| formula | space group | system | method | remark | result | measured |
|---|---|---|---|---|---|---|
| ordered ZnSe0.5Te0.5 | Pm, #6 | - | PBE | doubtful: it includes the strain energy of another functional's geometry | energy relative to the Pm order with 56% unlike pairs 4.723 meV/atom | - |
| GaIn2N3 | Cmc21, #36 | - | PBE | doubtful: it includes the strain energy of another functional's geometry | formation energy -0.2 eV per atom | - |
| CaF2 (calcium fluoride) | P42/mnm, #136 | +2.4% biaxial strain in the (001) plane | GW (G0W0 from PBEsol) | - | calculated smallest direct gap 10.27 eV | unstrained CaF2 (fluorite, Fm-3m): smallest direct gap 11.7 eV (single crystal, Γ15-Γ1 interband transition, above exciton peak, reflection spectra) |
| Fe3CoB4 | Pm | +2% uniaxial strain along [001], other dimensions held | r2SCAN | - | density of states within about 0.2 eV of the Fermi level 0.574 states/eV per atom; spin polarisation near the Fermi level -25.90 %; largest spin moment on one atom 2.148 μB; energy relative to the unstrained cell 3.701 meV/atom; uniaxial stress, positive in tension 7.464 GPa | - |
| RuV2NbO8 | Cmmm | - | SevenNet-0 (machine-learned potential) | without LO-TO splitting | highest zone-center phonon frequency 652 cm⁻¹ | - |
| C4NbTa2Ti | Cm, #8 | - | SevenNet-l3i5 (machine-learned potential) | - | volume 11 Å³ per atom | - |
| HfO8Sn2Zr | P-4m2, #115 | - | MACE-MPA-0 (machine-learned potential) | - | formation energy -2.6 eV per atom | - |
| yttrium orthoaluminate perovskite | - | - | PBEsol | - | lowest optical phonon at the zone centre (negative if imaginary) 128.1 cm⁻¹; mean electronic relative permittivity 4.157; long-wavelength refractive index (mean over directions) 2.039 | electronic permittivity 3.625 (orthorhombic distorted perovskite (Pbnm), single crystal, along b, 300 K, spectroscopic ellipsometry), refractive index 1.97 (mean index) |
| 2H-silicon carbide | - | +1% biaxial strain in the (11-20) plane | GW (G0W0 from PBE) | - | calculated smallest direct gap 4.896 eV | unstrained SiC (cubic, F-43m): smallest direct gap 6.0 eV (300 K) |
| AsInTb | P-6m2, #187 | - | PBEsol | - | density of states within about 0.2 eV of the Fermi level 3.046 states/eV per atom; mean Fermi velocity 0.979 10⁵ m/s; spin polarisation near the Fermi level -83.20 %; largest spin moment on one atom 5.606 μB | - |
| Bi2Pb2Se5 | P-3m1, #164 | - | r2SCAN+rVV10 | - | mean electron effective mass 0.17 electron masses | - |
| B5N6Sc | Amm2, #38 | - | PBE+D3(BJ) | - | hole mass (harmonic mean over directions) 1.364 m_e | - |